First-principles data

At the DFT-PBEsol level, BaBiFeO6Pb (F-43m) (without spin polarization) shows a unit cell dimension a of 8.163 Å, a ρ of 8.612 g/cc and an average nearest-neighbour interatomic distance of 2.112 Å.

At the DFT-PBEsol level, Co2GeNi (Fm-3m) shows a unit cell dimension a of 5.605 Å, a ρ of 9.399 g/cc and an average nearest-neighbour interatomic distance of 2.427 Å.

At the PBE+U level, Li5CoF8 (R-3m) shows a unit cell dimension a of 5.837 Å and a cell length c of 14.69 Å.

According to PBE+U, Cu2F7NaV (C2/m) has a unit cell dimension a of 10.66 Å, a unit cell dimension b of 7.085 Å, a cell length c of 3.980 Å and an interaxial angle β in the conventional cell of 98.40 degrees.

According to DFT-PBEsol, GeO6Si2 (C222) (under biaxial strain of -1.5% in the (100) plane) has a unit cell dimension a of 5.250 Å, a unit cell dimension b of 8.947 Å, a cell length c of 5.610 Å, a ρ of 2.833 g/cc, an average nearest-neighbour interatomic distance of 1.636 Å and a strain perpendicular to the (100) plane of 1.504 %.

At the DFT-PBE level, MoN2Zr (R-3m) (under biaxial strain of -0.75% in the (10-10) plane) shows a unit cell dimension a of 3.213 Å, a cell length c of 14.92 Å, a ρ of 8.102 g/cc, an average nearest-neighbour interatomic distance of 2.221 Å, a distance from zirconium to the closest atom in its first coordination shell of 2.231 Å and a longest Zr bond length in the first coordination shell of 2.241 Å.

At the DFT-PBEsol level, C5NbTa2Ti2 (R3m) (-2% uniaxial deformation along [0001]) shows a unit cell dimension a of 3.123 Å, a cell length c of 37.17 Å, a ρ of 9.688 g/cc, an average nearest-neighbour interatomic distance of 2.180 Å, a distance from titanium to the closest atom in its first coordination shell of 2.162 Å and a longest Ti bond length in the first coordination shell of 2.174 Å.

At the DFT (r2SCAN) level, Ge2TiW (Pmm2) (-2.25% uniaxial deformation along [001]) shows a unit cell dimension a of 3.153 Å, a unit cell dimension b of 4.103 Å, a cell length c of 4.800 Å, a ρ of 10.08 g/cc, an average nearest-neighbour interatomic distance of 2.652 Å and a distance from tungsten to the closest atom in its first coordination shell of 2.643 Å.

According to PBE+D3(BJ), ordered In0.25Ga0.75Te0.5Se0.5 (P3m1) has a unit cell dimension a of 3.995 Å, a cell length c of 16.30 Å, a ρ of 5.434 g/cc, an average nearest-neighbour interatomic distance of 2.583 Å, a distance from gallium to the closest atom in its first coordination shell of 2.458 Å and a longest Ga bond length in the first coordination shell of 2.658 Å.

At the rev-vdW-DF2 level, ordered MoSe0.5Te1.5 (P3m1) shows a unit cell dimension a of 3.475 Å, a cell length c of 13.79 Å, a ρ of 7.523 g/cc, an average nearest-neighbour interatomic distance of 2.672 Å, a distance from tellurium to the closest atom in its first coordination shell of 2.720 Å and a longest Te bond length in the first coordination shell of 2.731 Å.

According to DFT-PBEsol, tetragonal BaFe2As2 (I4/mmm) (-0.8% uniaxial strain along [001]) has a unit cell dimension a of 3.910 Å, a cell length c of 12.26 Å, a ρ of 7.070 g/cc, an average nearest-neighbour interatomic distance of 2.498 Å, a distance from barium to the closest atom in its first coordination shell of 3.341 Å and a longest Ba bond length in the first coordination shell of 4.251 Å. Experimentally, unstrained BaFe2As2 (tetragonal ThCr2Si2-type, I4/mmm) has a = 3.962, c = 13.017 Å (powder, 297 K, X-ray diffraction).

At the DFT-PBE level, CrNi3Se4Tl2 (P-4m2) (+1% uniaxial deformation along [001]) shows a unit cell dimension a of 3.906 Å, a cell length c of 14.24 Å, a ρ of 7.280 g/cc, an average nearest-neighbour interatomic distance of 2.581 Å, a distance from chromium to the closest atom in its first coordination shell of 2.422 Å and a longest Cr bond length in the first coordination shell of 2.762 Å.

According to DFT (r2SCAN), CuAu-ordered In0.5Ga0.5Sb (P-4m2) has a unit cell dimension a of 4.483 Å, a cell length c of 6.362 Å, a ρ of 5.559 g/cc, an average nearest-neighbour interatomic distance of 2.718 Å, a distance from gallium to the closest atom in its first coordination shell of 2.686 Å and a longest Ga bond length in the first coordination shell of 2.686 Å.

According to DFT-PBEsol, Pd2TeSe3 (P21) has a unit cell dimension a of 6.257 Å, a unit cell dimension b of 6.249 Å, a cell length c of 6.267 Å, a ρ of 7.825 g/cc, an average nearest-neighbour interatomic distance of 2.562 Å and an interaxial angle β in the conventional cell of 90.95 degrees.

At the DFT-PBE level, a freestanding sheet of CaI8Pb3 shows a unit cell dimension a of 9.299 Å, an average nearest-neighbour interatomic distance of 3.213 Å, a vertical height h between the lowest and highest atoms of 3.744 Å, a distance from lead to the closest atom in its first coordination shell of 3.272 Å and a longest Pb bond length in the first coordination shell of 3.272 Å.

At the DFT-PBE level, ordered Sc0.5In0.25Ga0.25N (Pmm2) (under biaxial strain of +0.5% in the (001) plane) shows a unit cell dimension a of 3.224 Å, a unit cell dimension b of 4.577 Å, a cell length c of 6.303 Å, a ρ of 5.900 g/cc, an average nearest-neighbour interatomic distance of 2.216 Å and a distance from gallium to the closest atom in its first coordination shell of 2.187 Å.

According to DFT-PBE, Cu9Ru3V4 (P-6m2) has a unit cell dimension a of 5.362 Å and a cell length c of 8.413 Å.

According to PBE+U, BrEuI (Pnma) has a unit cell dimension a of 8.509 Å, a unit cell dimension b of 4.863 Å and a cell length c of 9.834 Å. Experimentally, it has a = 8.372, b = 4.74, c = 9.799 Å (293 K, diffraction, on the paper's own axes).

At the DFT (r2SCAN) level, Ga3AlP4 (Cm) (-1% biaxial strain in the (010) plane) shows a unit cell dimension a of 12.67 Å, a unit cell dimension b of 3.880 Å, a cell length c of 6.615 Å, a ρ of 3.736 g/cc, an average nearest-neighbour interatomic distance of 2.345 Å and a distance from gallium to the closest atom in its first coordination shell of 2.344 Å.

According to DFT-PBEsol, Ga3AlP3Sb (P3m1) has a unit cell dimension a of 3.954 Å, a cell length c of 13.11 Å, a ρ of 4.217 g/cc, an average nearest-neighbour interatomic distance of 2.396 Å, a distance from antimony to the closest atom in its first coordination shell of 2.558 Å and a longest Sb bond length in the first coordination shell of 2.632 Å.

At the PBE+U level, Cs3MnF6 (P-1) shows a unit cell dimension a of 6.586 Å, a unit cell dimension b of 6.623 Å and a cell length c of 6.841 Å.

According to DFT (r2SCAN), Al4As2NP (Cm) (under biaxial strain of -1.5% in the (001) plane) has a unit cell dimension a of 13.56 Å, a unit cell dimension b of 3.700 Å, a cell length c of 6.492 Å, a ρ of 3.454 g/cc, an average nearest-neighbour interatomic distance of 2.156 Å and a distance from phosphorus to the closest atom in its first coordination shell of 2.294 Å.

At the DFT (r2SCAN) level, Al2In2N3P (Pmm2) (under biaxial strain of +2.25% in the (001) plane) shows a unit cell dimension a of 3.502 Å, a unit cell dimension b of 3.614 Å, a cell length c of 9.541 Å, a ρ of 4.904 g/cc, an average nearest-neighbour interatomic distance of 2.063 Å and a distance from nitrogen to the closest atom in its first coordination shell of 1.946 Å.

According to DFT-PBE, Al2NiTi (I4/mmm) has a unit cell dimension a of 4.320 Å, a cell length c of 6.086 Å, a ρ of 4.693 g/cc and an average nearest-neighbour interatomic distance of 2.642 Å.